Calculated properties

CdZnS2 (space group P3m1), on the lattice of CdZnSe2
functional: SCAN
calculated energy gap: 1.44 eV

europium copper phosphide EuCu4P2 (space group P4_2/mnm, no. 136)
functional: PBE+U
atomic volume: 15.1 Å3/atom

ordered Ge0.3Si0.7 (space group R3m, no. 160), -1.6% biaxial strain in the (010) plane
functional: GFN1-xTB (tight binding)
strain energy: 6.014 meV atom⁻¹
average in-plane stress (tensile positive): -2.649 GPa

ordered Si0.5Ge0.5 (space group R-3m, no. 166)
functional: GW (G0W0 from PBEsol)
calculated energy gap: 0.90 eV
measured: Si0.5Ge0.5 (alloy, amorphous): optical gap = 1.43 eV (film, hydrogenated a-Si,Ge:H, about 50 at.% Ge, magnetron sputtered, Tauc plot)

scheelite-type KRuO4, +4.5% biaxial strain in the (110) plane
functional: DFT-PBEsol
net spin moment: 0.17 μB per atom

ordered Sn0.5Si0.25Ge0.25O2 (space group I-4, no. 82)
functional: HSE06@PBE
calculated energy gap: 3.39 eV

Ti3Hf2C2N3 (space group I4/mmm, no. 139)
functional: DFT (LDA)
atomic volume: 10.4 Å3/atom

ordered MoSe1.5Te0.5 (space group P3m1, no. 156)
functional: PBE+D3(BJ)
calculated direct gap E_g,dir: 1.118 eV
measured: MoSe1.5Te0.5 (alloy, P63/mmc): optical gap = 1.42 eV (1 layer, photoluminescence peak)